Simulation summary

α-CuInSe2, (110) surface, 4.2 Å film
functional: PBE
electron affinity χ: 4.06 eV
measured: CuInSe2 (I-42d): electron affinity 4.58 eV

zinc-blende CdS, (110) surface, 12.4 Å film
functional: HSEsol
electron affinity χ: 4.34 eV
measured: CdS (P63mc): electron affinity 4.5 eV

beta-TaNO, (001) surface, 7.7 Å film
functional: PBEsol
electron affinity χ: 4.99 eV

InAlPSb [No. 160], (11-20) surface, 8.4 Å film
functional: PBEsol
electron affinity χ: 4.10 eV

Al2NP [No. 156], (11-20) surface, 8.7 Å film
functional: HSE06
electron affinity χ: 3.57 eV

chalcopyrite AgGaS2 [I-42d], (110) surface, 10.0 Å film
functional: PBE0@PBE
electron affinity χ: 3.64 eV

LiAlF4 [No. 215], (110) surface, 11.7 Å film
functional: PBEsol
electron affinity χ: 3.23 eV

β-Ga2O3 [No. 12], (100) surface, 17.9 Å film
functional: HSE06@PBE
electron affinity χ: 4.41 eV
measured: electron affinity 4 eV (single crystal, (100) face, photoemission spectroscopy)

InGaPAs [No. 160], (11-20) surface, 8.1 Å film
functional: PW91
electron affinity χ: 3.81 eV

w-BN, (10-10) surface, 4.4 Å film
functional: PBE
electron affinity χ: 1.22 eV
measured: BN (cubic, F-43m): electron affinity -0.3 eV

As [Cmce], sheet, 2 layers
functional: optB88-vdW
electron affinity χ: 4.17 eV

HfSnO4 [No. 11], (010) surface, 3.5 Å film
functional: PBE0@PBE
electron affinity χ: 4.21 eV

Pb2SSe [No. 166], (11-20) surface, 4.3 Å film
functional: PBEsol
electron affinity χ: 3.09 eV

Zn5SeTe4 [No. 160], (11-20) surface, 4.2 Å film
functional: r²SCAN+D3(BJ)
electron affinity χ: 2.81 eV

GaAlO3 [R-3], (0001) surface, 17.9 Å film
functional: r²SCAN
electron affinity χ: 2.66 eV

BiSbTe3 [No. 160], 2D form, 1 layer
functional: PBE+D3(BJ)
electron affinity χ: 4.27 eV